| Crystal | Space group | System | Theory | Result | measured |
|---|---|---|---|---|---|
| CdSnTe₂ | #99 | - | rev-vdW-DF2 | density of states within about 0.2 eV of the Fermi level 0.396 states/eV per atom; mean Fermi velocity 4.609 10⁵ m/s | - |
| InGa₂P₃ | #146 | 4.5 GPa | HSE06@PBE | computed band gap 1.82 eV | - |
| Mn5B2Si | I4/mcm | - | DFT (PBE) | net moment 0.96 μB per atom | saturation moment per atom = 0.7664 μB (polycrystal, 5 K, SQUID magnetometry) |
| Pt₄S₄SeTe₃ | #160 | - | rSCAN | computed smallest direct gap 0.880 eV | - |
| yttrium monoxide | #216 | -2% biaxial strain parallel to (110) | SCAN | computed band gap 0.00 eV | - |
| NaEu2AlP2 | Ibam | - | PBE+U | largest spin moment on one atom 6.870 μB | - |
| hexagonal germanium dioxide | - | -0.75% axial strain in the [112̄0] direction | DFT (PBE) | lattice constant a 5.088 Å; lattice constant c 5.776 Å; density 4.044 g/cm³; mean distance to the nearest neighbour 1.767 Å; shortest distance from O to its first shell of neighbours 1.766 Å; longest distance from O to its first shell of neighbours 1.772 Å | unstrained GeO2 (hexagonal, P3121): a = 4.986, c = 5.647 Å, density = 4.25 g/cm³ (298 K) |
| hexagonal diamond silicon | - | - | PET-OMAD-S (machine-learned potential) | transverse speed of sound in a polycrystal 4.625 km/s; elastic Debye temperature 563.3 K | Si (Fd-3m): transverse speed of sound = 5.32 km/s (298 K, quasi-isotropic), Debye temperature = 640 K (bulk value) |
| AlBN₂ | #156 | -3% biaxial strain parallel to (0001) | HSE06@PBE | computed smallest direct gap 5.979 eV | - |
| Sr₂RuNbO₆ | #12 | -1% axial strain in the [010] direction | DFT (PBEsol) | lattice constant a 9.706 Å; lattice constant b 5.523 Å; lattice constant c 5.646 Å; density 6.274 g/cm³; mean distance to the nearest neighbour 2.098 Å; shortest distance from Nb to its first shell of neighbours 1.972 Å | - |
| NiFe | #166 | +0.5% biaxial strain parallel to (0001) | EAM (force field) | energy relative to the unstrained cell 0.577 meV/atom; mean in-plane stress, positive in tension 1.620 GPa | - |
| MgZnO₂ | #156 | +2% biaxial strain parallel to (0001) | GW (G0W0 from LDA) | computed smallest direct gap 3.664 eV | MgZnO2 (alloy, P63mc): band gap = 4.5 eV (film) |